First-principles data

Formula & Space group & System & Theory & Result & expt. \\
\hline
wurtzite InN & P63mc & - & r2SCAN & density 6.839 g/cm³; mean distance to the nearest neighbour 2.163 Å; lattice constant a 3.551 Å; lattice constant c 5.728 Å; mean distance from the N site to its 4 nearest neighbours 2.166 Å & density 6.88 g/cm³ (wurtzite, 300 K), a = 3.533, c = 5.693 Å (hexagonal) \\
Sc₂SnSe₄ & I-4m2 & - & r2SCAN & density 4.905 g/cm³; mean distance to the nearest neighbour 2.685 Å; lattice constant a 5.629 Å; lattice constant c 11.21 Å; mean distance from the Sc site to its 6 nearest neighbours 2.766 Å & - \\
GeBi₂Te₄ & R-3m & - & rev-vdW-DF2 & density 7.312 g/cm³; mean distance to the nearest neighbour 3.050 Å; lattice constant a 4.365 Å; lattice constant c 41.33 Å; mean distance from the Ge site to its 6 nearest neighbours 3.016 Å & density 7.512 g/cm³ (trigonal, X-ray density), a = 4.322 Å (trigonal) \\
W₂SSe₃ & P2₁/m & - & r2SCAN+D3(BJ) & density 8.835 g/cm³; mean distance to the nearest neighbour 2.467 Å; lattice constant a 5.653 Å; lattice constant b 3.266 Å; lattice constant c 12.96 Å; β of the conventional cell 90.41 ° & - \\
Al₅As₄Sb & R3m & - & PBE & density 3.722 g/cm³; mean distance to the nearest neighbour 2.499 Å; lattice constant a 4.124 Å; lattice constant c 50.57 Å; mean distance from the Al site to its 4 nearest neighbours 2.528 Å & - \\
AlLuO₃ & Cm & - & PBE & density 7.325 g/cm³; mean distance to the nearest neighbour 1.921 Å; lattice constant a 11.88 Å; lattice constant b 3.198 Å; lattice constant c 5.977 Å; β of the conventional cell 93.60 ° & AlLuO3 (perovskite, Pnma): density 8.34 g/cm³ (single crystal) \\
RuHfP & P-62m & - & PBEsol & density 11.76 g/cm³; mean distance to the nearest neighbour 2.512 Å; lattice constant a 6.366 Å; lattice constant c 3.748 Å; mean distance from the Hf site to its 11 nearest neighbours 2.814 Å & a = 6.414, c = 3.753 Å (powder X-ray diffraction) \\
MoV₂TiN₄ & P3m1 & P3m1 configuration, 4% heteroatomic pairs & PBEsol & density 6.952 g/cm³; mean distance to the nearest neighbour 2.079 Å; lattice constant a 2.781 Å; lattice constant c 21.52 Å & - \\
InGaSb2 & Pmc21 & - & PBE & density 5.358 g/cm³; mean distance to the nearest neighbour 2.737 Å; lattice constant a 4.525 Å; lattice constant b 7.855 Å; lattice constant c 7.464 Å; mean distance from the Sb site to its 4 nearest neighbours 2.784 Å & - \\
Zn2SSe & Amm2 & - & rev-vdW-DF2 & density 5.009 g/cm³; mean distance to the nearest neighbour 2.483 Å; lattice constant a 3.590 Å; lattice constant b 3.571 Å; lattice constant c 12.51 Å; mean distance from the Zn site to its 5 nearest neighbours 2.560 Å & - \\
TiBr₂ & Fm-3m & - & r2SCAN & density 4.606 g/cm³; mean distance to the nearest neighbour 2.897 Å; lattice constant a 6.690 Å; mean distance from the Br site to its 4 nearest neighbours 2.897 Å & TiBr2 (CdI2 type, P-3m1): density 4.66 g/cm³ (X-ray diffraction) \\
Co₄WMo & F-43m & - & PBEsol & density 12.31 g/cm³; mean distance to the nearest neighbour 2.440 Å; lattice constant a 6.528 Å; mean distance from the Mo site to its 16 nearest neighbours 2.736 Å & - \\
W₂Ta₂C₃N & Fmm2 & - & PBE & density 14.81 g/cm³; mean distance to the nearest neighbour 2.208 Å; lattice constant a 5.733 Å; lattice constant b 5.932 Å; lattice constant c 10.28 Å; mean distance from the Ta site to its 6 nearest neighbours 2.254 Å & - \\
Ga₂Tl₂SSe₃ & P3m1 & - & PBE+D3(BJ) & density 6.362 g/cm³; mean distance to the nearest neighbour 2.574 Å; lattice constant a 3.912 Å; lattice constant c 16.09 Å; mean distance from the Tl site to its 4 nearest neighbours 2.640 Å & - \\
Ni3Ag2Cu7 & P-4m2 & - & PBEsol & density 9.711 g/cm³; mean distance to the nearest neighbour 2.521 Å; lattice constant a 3.628 Å; lattice constant c 10.87 Å; mean distance from the Ni site to its 12 nearest neighbours 2.565 Å & - \\
RhNb₃ & Pm-3n & (001) plane strained biaxially by -1.6% & PBEsol & density 9.743 g/cm³; mean distance to the nearest neighbour 2.601 Å; shortest distance from Nb to its first shell of neighbours 2.508 Å; longest distance from Nb to its first shell of neighbours 3.132 Å; strain normal to the (001) plane 0.978 % & - \\